HgBeSi2As4 [I-4] was studied in the study of doping limits (r²SCAN, against HSE06's band edges), where its n-type doping limit below the CBM equals 0.692 eV and its p-type pinning energy relative to the VBM equals 0.17 eV. Nb2TaB4 (112) [Immm] was studied in DFT-PBEsol, where its work function φ equals 4.4 eV. Within r²SCAN0, Sn8AgSr7F48 [I4/mmm] is found to have a volume per atom of 20 A^3/atom. PdPrSb (10-12) [P6_3/mmc] was studied in DFT-r2SCAN, where its surface energy σ equals 0.9 J/m^2. HgSn3SbP [P21/m] was studied in DFT-r2SCAN, where its formation energy per atom equals 0.1 eV atom⁻¹. Within r²SCAN+U, Zn7Fe4SnP8O32 [P1] is found to have a formation energy per atom of -2.2 eV atom⁻¹. Within an optimally tuned hybrid (PBE-based, with a spin-orbit correction), double perovskite MoZnBa2O6 is found to have a theoretical smallest vertical gap minus fundamental gap at the optimally tuned hybrid level of 0.09 eV. Within r²SCAN+rVV10, Zn4Cu7Ge [P-1] (remark: 72% if the elements aren't told apart) is found to have a largest {hkl} Wulff area fraction of 20 %. Within r²SCAN+rVV10, V2ScCs3O8 [P-3m1] is found to have a formation energy per atom of -2.8 eV atom⁻¹. In experiments on CrB2 (P6/mmm), the volume is 7.82 Å³/atom (diffraction). Within DFT-r2SCAN, chromium diboride [R-3m] is found to have a volume per atom of 8 A^3/atom. Be2Si2As3P [C2] was studied in DD-r²SCANH with spin-orbit coupling, where its DD-r2SCANH minimum direct gap minus fundamental gap equals 0.08 eV. Cu2NiO2 [C2/c] was studied in DFT-r2SCAN, where its max. atomic moment equals 1.47 μ_B, its magnetization equals 0.00 T and its energy change from FM to the most stable non-FM ordering equals -3 meV per magnetic atom. AgZn16Si15O48 [P1] was studied in DFT-r2SCAN, where its magnetic moment equals 0.0 μB/atom. Within DFT-r2SCAN, Ba2LuNbO6 [Fm-3m] is found to have a lowest energy change on exchanging the positions of two dissimilar atoms of 1.36 eV. Within DFT-r2SCAN, L10 AuFe is found to have a crystallographic density Dx of 13.93 g cm⁻³, a decomposition energy (negative if stable) of 111 meV per atom, an atomization energy per atom of 3.93 eV atom⁻¹ and a D(EF) of 0.53 per eV per atom. Ni2Ir [I4/mmm] was studied in DFT-r2SCAN, where its shear elastic modulus equals 122 GPa and its elastic modulus equals 314 GPa. B19 IrW was studied in DFT-PBEsol, where its theoretical energy gap equals 0.0 eV. Within DFT-r2SCAN, the (21-30) facet of kotulskite (palladium monotelluride) [P6_3/mmc] is found to have a surface energy σ of 0.5 J/m^2. Al5FeMn4 [P4/mmm] was studied in DFT-r2SCAN, where its incompressibility equals 104 GPa. Within DFT-r2SCAN, the (0001) surface of YbCuAl2 [R-3m] is found to have a ΔE_ads of undissociated CH4 at the r²SCAN level of -0.21 eV. Interstitial Zn in zinc-blende InAs [F-43m] was studied in the study of a defect (r²SCAN+rVV10, against HSE06's band edges), where its defect formation energy at mid-gap under the most favorable growth conditions equals 0.81 eV and its formation energy of the interstitial with the Fermi level at midgap, referenced to the pure element equals 0.81 eV. AgLaF4 [P4/mmm] was studied in TASK, where its theoretical TASK band gap indirectness (E_dir − Eg) equals 0.00 eV. Within DFT-r2SCAN, calcium tantalum oxynitride [Pmc2_1] is found to have a crystallographic density Dx of 7.23 g cm⁻³, a decomposition energy (negative if stable) of 1 meV per atom and an atomization energy per atom of 6.77 eV atom⁻¹. In the lab, VB2 (P6/mmm) shows a density of 5.05 g/cm³. Within DFT-PBEsol, AlB2-type VB2 [P6/mmm] is found to have a crystallographic density Dx of 5.24 g cm⁻³, a decomposition energy (negative if stable) of -69 meV per atom and a D(EF) of 0.40 per eV per atom.